DFT results

According to TPSS, monoclinic ordered W0.5Mo0.5PAs in #8 (+2% uniaxial strain along [001], other dimensions held) has a theoretical E_gap of 0.00 eV.

According to PBE+D3(BJ), monoclinic HfPtS4 in #10 has a ΔEf of -0.99 eV/atom.

According to GGA-PBE, trigonal SeTe2Zn3 in #156 has a hole eff. mass (directional harmonic avg.) of 0.177 mₑ, a Hill shear modulus of 23.64 GPa, a Young's modulus (Voigt–Reuss–Hill average) of 60.75 GPa, an elastic constant C11 of 83.22 GPa and an elastic constant C12 of 30.85 GPa.

According to DFT-LDA, 1T-PtSe2 in #164 (at 1 GPa) has a density of states within about 0.2 eV of the Fermi energy of 0.258 states/eV per atom.

According to DFT-LDA, L12 Ni3Pd has a net magnetization of 0.55 μB per atom. Measurements on Ni0.75Pd0.25 (alloy, Fm-3m) find a saturation moment per atom of 0.59 μB.

At the DFT-LDA level, monoclinic Mo3TaW3 in #8 (-0.5% biaxial strain in the (001) plane) shows a theoretical E_gap of 0.00 eV.

According to GGA-PBEsol, L12 Pt3Sn has a ΔEf of -0.40 eV/atom. In the lab, Pt3Sn (Pm-3m) shows a formation enthalpy of -200.8 kJ/mol, or -0.5204 eV/atom (298 K, direct calorimetry).

According to PET-OMat-S (machine-learned potential), rhombohedral AlGa6Sb7 in #160 has a Hill shear modulus of 29.95 GPa, a Young's modulus (Voigt–Reuss–Hill average) of 73.89 GPa, an elastic constant C11 of 91.03 GPa, an elastic constant C12 of 26.54 GPa, an elastic constant C13 of 21.06 GPa and an elastic constant C33 of 96.48 GPa.

At the LAK level, hexagonal CGeSi2 in #186 shows a density of states within about 0.2 eV of the Fermi energy of 0.144 states/eV per atom.

At the r²SCAN level, trigonal C2SiTi in #156 (+1% uniaxial strain along [0001]) shows a strain energy of 0.622 meV atom⁻¹ and an axial stress under uniaxial loading (tensile positive) of 1.869 GPa.

At the rev-vdW-DF2 level, tetragonal CHfNNb in #123 (on the lattice of TiNbCN) shows a density of states within about 0.2 eV of the Fermi energy of 0.310 states/eV per atom and a ⟨vF⟩ of 8.862 10⁵ m/s.

At the GGA-PBE level, tetragonal ordered W0.5Mo0.5O3 in #103 (+0.5% biaxial strain in the (001) plane) shows a strain energy of 0.334 meV atom⁻¹ and a ⟨σ∥⟩ (tension positive) of 0.725 GPa.

According to r²SCAN, tetragonal BiNaO6Ti2 in #121 (remark: doubtful) has a hole eff. mass (directional harmonic avg.) of 2.040 mₑ.

According to GGA-PBEsol, cubic double perovskite AgCs2I6In has a V/N of 40.2 Å³ per atom.

At the r2SCAN0 level, ceria (CeO2) (+2% biaxial strain in the (111) plane, other dimensions held) shows a theoretical smallest valence-to-conduction band gap at the same k-point of 4.580 eV. Experiment gives unstrained CeO2 (cubic fluorite, Fm-3m) a smallest direct gap of 3.27 eV (powder, UV-vis absorption).

At the GGA-PBEsol level, rutile O2Ru (-3.6% biaxial strain in the (001) plane) shows a cell length a of 4.302 Å, a unit cell dimension c of 3.173 Å, a volumetric mass density of 7.527 g/cm^3, an average nearest-neighbour interatomic distance of 1.887 Å, a shortest Ru nearest-neighbour distance of 1.887 Å and a longest Ru bond length in the first coordination shell of 1.962 Å. Experiment gives unstrained O2Ru (tetragonal, P42/mnm) a = 4.491, c = 3.106 Å and a density of 6.97 g/cm³ (relative density).

At the GGA-PBEsol level, a 2D form of MgO shows an average nearest-neighbour interatomic distance of 1.987 Å, a separation of the outermost nuclei along the surface normal of 0.000 Å, a cell length a of 2.810 Å and an average of the 4 shortest interatomic distances from the Mg site of 1.987 Å.

At the PET-OMat-S (machine-learned potential) level, CaGa2 in Fd-3m shows a V/N of 21.3 Å³ per atom.

According to GFN1-xTB (tight binding), W2S3Se in Pmm2 (+2% uniaxial strain along [001], other dimensions held) has a lowest optical-branch frequency at the BZ center (negative for an imaginary mode) of 21.86 cm⁻¹.

At the r²SCAN level, B32 CdLi shows an elastic constant C44 of 36.25 GPa and a polycrystalline Poisson's ratio ν (Hill average) of 0.298.

According to PET-MAD-S 1.6 (machine-learned potential), trigonal AgFNY in #156 (remark: doubtful: it includes the strain energy of another functional's geometry) has a ΔEf of -1.18 eV/atom.

According to PBE+U, hexagonal FeO9Re2Sr3 in #186 has a ΔEf of -2.49 eV/atom.

According to optB86b-vdW, orthorhombic ordered Zr0.5Ti0.5Si2 in #22 (-1.6% biaxial strain in the (010) plane) has a theoretical E_gap of 0.00 eV.

At the GGA-PBEsol level, cubic ordered InSb0.25As0.75 in #215 shows a B0 of 52 GPa.

At the GGA-PBEsol level, rhombohedral BaNbO6Ti2 in #155 (at 6 GPa) shows a V/N of 11.4 Å³ per atom.

According to r²SCAN, CsRbMn2F8 in P4/nmm has a net magnetization of 0.67 μB per atom.

At the DFT-LDA level, rhombohedral ordered In0.5GaAl0.5O3 in #146 (remark: doubtful) shows a hole eff. mass (directional harmonic avg.) of 1.488 mₑ.

At the DFT-LDA level, orthorhombic CGe2Se6 in #21 (at 4.5 GPa) shows a V/N of 26.8 Å³ per atom.

According to GGA-PBE, rhombohedral Cr4MgS8 in #160 (+3% uniaxial strain along [11-20]) has a net magnetization of 0.77 μB per atom.

At the GGA-PBEsol level, wurtzite GaN (+1.5% shear strain between [1-100] and [0001]) shows an average nearest-neighbour interatomic distance of 1.943 Å, a shortest Ga nearest-neighbour distance of 1.942 Å and a longest Ga bond length in the first coordination shell of 1.952 Å.

According to RPBE, SnGeTe2 in C2/m (C2/m order) (remark: doubtful: it includes the strain energy of another functional's geometry) has a relative energy vs. C2 ordering of 5.749 meV atom⁻¹.

According to PBE+D3(BJ), monoclinic Pt2Se4Te2V in #12 (+1.6% uniaxial strain along [010]) has a cell length a of 6.597 Å, a length of lattice vector b of 11.37 Å, a unit cell dimension c of 5.213 Å, a volumetric mass density of 8.611 g/cm^3, an average nearest-neighbour interatomic distance of 2.556 Å and a shortest Se nearest-neighbour distance of 2.521 Å.